CaLaPTe (space group No. 160) | SG4 | bulk modulus K 55 GPa
ordered Ga0.5Al0.5Te (space group No. 187) | r²SCAN+rVV10 | electron effective mass 0.40 m₀
Zn4Hg3Se3Te4 (space group No. 160) | PET-OMAD-S (machine-learned potential) | average volume per atom 28.2 Å3/atom
V4NbCN4 (space group No. 160) | MACE-MPA-0 (machine-learned potential) | Voigt–Reuss–Hill shear modulus 97.35 GPa | Young's modulus E in the Hill approximation 263.0 GPa | c11 430.3 GPa | c12 218.7 GPa | c13 230.0 GPa | c33 428.2 GPa
Nb6C (space group No. 162) | HSEsol | average volume per atom 16.4 Å3/atom
Ti2MnIr2PdAl2 (space group No. 115) | MACE-MPA-0 (machine-learned potential) | minimum optical phonon frequency ω_min at the Γ point (imaginary modes negative) 91.77 cm-1
CaSb2RuO6 (space group No. 146), under uniaxial strain of -1.5% in the [0001] direction | r2SCAN meta-GGA | magnetic moment per atom 0.20 μB per atom
MnPb4S2Te3 (space group I4mm) | PET-OMat-S (machine-learned potential) | average volume per atom 30.5 Å3/atom
Sr3ZnO4 (space group No. 38) | MACE-MPA-0 (machine-learned potential) | average volume per atom 20.2 Å3/atom
Ir3PtPd3Al (space group No. 15) | DFT (PBEsol) | ρ 16.32 g/cm^3 | average nearest-neighbor distance ⟨d_NN⟩ 2.693 Å | unit-cell edge length a 5.425 Å | b-axis lattice constant 15.46 Å | c-axis length 5.424 Å | ∠(a, c) of the conventional cell 90.11 °
Al3BAs3Sb (space group No. 38), under uniaxial strain of -3% in the [001] direction | r2SCAN meta-GGA | E(ε) − E(0) 5.808 meV atom⁻¹ | uniaxial stress σ (positive in tension) -2.735 GPa
AuAlTi2O6 (space group No. 123), at 6 GPa | OFR2 (remark: doubtful: the average over energy may be far from the value at the Fermi level itself, and can even change the other way) | density of states within about 0.2 eV of the Fermi energy 0.211 states/eV per atom
ZrNbC2 (space group No. 187), at 5 GPa | HSE06 hybrid DFT | density of states within about 0.2 eV of the Fermi energy 0.416 states/eV per atom | average v_F 5.525 10⁵ m/s
cubic perovskite rubidium calcium hydride, under biaxial strain of +1.6% in the (001) plane | HSE06 hybrid DFT | average volume per atom 19.1 Å3/atom [measured: unstrained RbCaH3 (Pm-3m): volume 18.80 Å³/atom (diffraction)]
TiMo2SiN2 (space group P4mm) | DFT (PBEsol) | ΔH_f -0.38 eV/atom
CrPt9Ag2 (space group No. 123) | HSE06 hybrid DFT | magnetic moment per atom 0.27 μB per atom
RuPt4Ni3Si4 (space group No. 6) | r2SCAN meta-GGA | density of states within about 0.4 eV of the Fermi energy 0.310 states/eV per atom
BiSF (space group No. 186) | GLLB-SC | direction-averaged hole mass m_h (harmonic mean) 0.765 m₀
Al2Si2O7 (space group No. 227), fixed Sc2Si2O7 cell | optB88-vdW | calculated lowest direct band-gap energy E_dir 3.489 eV
Mg7Tl (space group No. 187) | DFT (PBEsol) | density of states within about 0.2 eV of the Fermi energy 0.413 states/eV per atom | Voigt–Reuss–Hill shear modulus 16.46 GPa | Young's modulus E in the Hill approximation 43.19 GPa | c11 58.46 GPa | c12 25.07 GPa | c13 29.96 GPa
Ti4CoCu8Al3 (space group P4/mmm), at 8 GPa | HLE17 | calculated energy band gap 0.00 eV
HfWO5 (space group No. 6) | PET-OMat-S (machine-learned potential) | minimum optical phonon frequency ω_min at the Γ point (imaginary modes negative) 57.46 cm-1
Ti2VCr2N5 (space group No. 160) | r2SCAN meta-GGA (remark: doubtful) | magnetic moment per atom 0.37 μB per atom
Ta7Ni (space group No. 229) | r²SCAN+rVV10+SOC | calculated energy band gap 0.00 eV
Nb2Cr2CN2 (space group No. 44) | DFT (PBEsol) (remark: doubtful) | average volume per atom 10.6 Å3/atom
WCu7 (space group No. 225), fixed WRh7 cell | DFT-LDA (remark: doubtful) | density of states within about 0.2 eV of the Fermi energy 1.168 states/eV per atom | maximum atom-resolved spin moment 0.002 Bohr magnetons
SnGe3Se3Te (space group Amm2), +2% biaxial strain in the (100) plane, other dimensions held | r²SCAN0 | calculated lowest direct band-gap energy E_dir 1.386 eV | median optical transition energy 2.692 eV
Fe3Zn (space group No. 225) | WC | density of states within about 0.2 eV of the Fermi energy 1.057 states/eV per atom | average v_F 1.937 10⁵ m/s | spin polarisation of the electronic states near the Fermi level -56.55 % | maximum atom-resolved spin moment 2.293 Bohr magnetons
LuIn2 (space group No. 191) | LDA (VWN) | density of states within about 0.2 eV of the Fermi energy 0.397 states/eV per atom | average v_F 6.446 10⁵ m/s
Cu4Fe3Ni (space group No. 115) | SevenNet-l3i5 (machine-learned potential) (remark: without LO-TO splitting) | highest phonon wavenumber at q = 0 (without LO–TO splitting) 236 cm-1
Mg2SnSiAs4 (space group No. 82) | GLLB-SC | electron effective mass 0.15 m₀
magnesium nitride chloride (Mg2NCl) (space group No. 166) | DFT-LDA (remark: doubtful) | direction-averaged hole mass m_h (harmonic mean) 0.651 m₀